{"formula": "ordered In₀.₇₅Ga₀.₂₅Te₀.₅Se₀.₅", "sg": "C2", "case": "uniaxial strain ε = -0.8% along [001]", "xc": "HSE06", "theoretical minimum vertical band gap [eV]": 0.739}
{"formula": "SbInSe2Te", "case": "sheet, +2% biaxial strain in its plane", "xc": "PBEsol", "theoretical minimum vertical band gap [eV]": 0.210}
{"formula": "ordered In₀.₅Ga₀.₅P₀.₅As₀.₅", "sg": "R3m", "case": "(0001) plane strained biaxially by +1.5%", "xc": "PBE0@PBE", "remark": "doubtful: a single step from semilocal orbitals may not be sound here", "theoretical minimum vertical band gap [eV]": 0.744}
{"formula": "wurtzite boron nitride", "xc": "PBEsol", "theoretical minimum vertical band gap [eV]": 8.304, "experiment": "BN (hexagonal (h-BN), P63/mmc): smallest direct gap 6.4 eV (film, 300 K, photocurrent spectroscopy)"}
{"formula": "ordered Hf₀.₅Zr₀.₅SiO₄", "sg": "I4̄m2", "case": "uniaxial strain ε = +1% along [001]", "xc": "PBE", "theoretical minimum vertical band gap [eV]": 5.011}
{"formula": "Ga₃PSb₂", "sg": "Imm2", "case": "(010) plane strained biaxially by -1.2%", "xc": "r2SCAN+rVV10", "theoretical minimum vertical band gap [eV]": 0.569}
{"formula": "zuktamrurite (iron diphosphide)", "xc": "GW (G0W0@PBE)", "theoretical minimum vertical band gap [eV]": 0.986}
{"formula": "ordered K₁.₅Na₀.₅SO₄", "sg": "P3̄m1", "case": "(101̄0) plane strained biaxially by +2.4%, remaining dimensions unchanged", "xc": "rSCAN", "theoretical minimum vertical band gap [eV]": 6.087}